Simulation summary

r2SCAN meta-GGA predicts that Fe11Co3Sn2 (Pm-3m) has a formation energy of 0.1 eV/atom.
r2SCAN meta-GGA gives AgBaF$_4$ (I4/mcm) a density of 5.03 g/cm³, an energy above competing phases of -9 meV/atom and a cohesive energy of 4.17 eV/atom.
the Wannier-Mott model (on r2SCAN's masses and permittivity) predicts that lead bromide chloride (PbBrCl) (Pnma) has a binding energy of the exciton by the Wannier-Mott model of 0.210 eV and a radius of the exciton by the Wannier-Mott model of 6.3 Å.
r2SCAN+rVV10 predicts that Br$_3$CoCs (P6$_3$/mmc) has a volume of 30 Å³/atom.
r2SCAN+rVV10 gives KLi2WO3F3 (R3) a density of 4.81 g/cm³, an energy above competing phases of 60 meV/atom and a cohesive energy of 5.15 eV/atom.
r2SCAN+rVV10 predicts that La8Mg3NiMn4O24 (R-3) has a formation energy of -3.2 eV/atom.
r2SCAN meta-GGA gives C$_4$K$_2$Mg (P4$_2$/nnm) a formation energy of 0.2 eV/atom.
r2SCAN meta-GGA predicts that LuN$_3$Ta (Pbam) has a formation energy of -1.4 eV/atom.
r2SCAN meta-GGA predicts that mercury(II) metavanadate (HgV$_2$O$_6$) (C2) has a density of 3.28 g/cm³ and a cohesive energy of 4.98 eV/atom.
r2SCAN meta-GGA predicts that FeLi$_2$Te$_2$ (Ibam) has a volume of 23 Å³/atom.
r2SCAN meta-GGA gives Ba$_3$O$_{12}$Pb$_5$ (R3) a magnetic moment of 0.0 μB/atom.
r2SCAN meta-GGA gives Mn5GaO8 (I-4m2) (remark: the magnetic order is undecided) a magnetic moment of 0.0 μB/atom.
G0W0 with the Bethe-Salpeter equation (from r2SCAN) predicts that cubic AlF$_6$K$_2$Li (Fm-3m) has a theoretical optical gap by G0W0 and the Bethe-Salpeter equation of 11.45 eV, an energy of the lowest direct exciton by G0W0 and the Bethe-Salpeter equation of 11.45 eV and a theoretical binding energy of the exciton that the optical gap counts of 1.58 eV.
HSE06 hybrid DFT gives LiBaPb2MgF9 (Cm) a magnetic moment of 0.0 μB/atom.
r2SCAN meta-GGA predicts that SrRh2Sb2 (I4/mmm) has a volume of 23 Å³/atom.
r2SCAN+U gives CsMnO$_4$V (F-43m) a magnetic moment of 0.0 μB/atom.
r2SCAN+rVV10 predicts that Ba$_3$Se$_7$Th (Imm2) has a formation energy of -1.9 eV/atom.
r2SCAN meta-GGA predicts that FeLaN$_2$Sr (P4/nmm) has a density of 5.67 g/cm³, an energy above competing phases of 46 meV/atom, a cohesive energy of 4.93 eV/atom and a states at Fermi level of 0.12 per eV per atom.
r2SCAN meta-GGA predicts that Co$_4$Si$_2$Ta$_3$ (Cm) has a density of 12.24 g/cm³, an energy above competing phases of 39 meV/atom, a cohesive energy of 6.25 eV/atom and a states at Fermi level of 0.77 per eV per atom.
r2SCAN+rVV10 gives Tl6InAs3 (P21/m) a magnetic moment of 0.0 μB/atom.
HSE06 hybrid DFT gives Mo$_2$O$_8$Tc (C2/m) a theoretical band gap of 2.4 eV.
DFT (PBE) gives BaZn(SeO3)2 (P-1) a density of 3.37 g/cm³ and a cohesive energy of 4.17 eV/atom.
r2SCAN meta-GGA gives cobaltous sulfide (CoS) (Cccm) a volume of 16 Å³/atom. As measured, CoS (P63/mmc) has a volume of 12.66 Å³/atom (diffraction).
HSE06 hybrid DFT gives LiMgPdSn-type AlCoMnNi a theoretical band gap of 0.0 eV.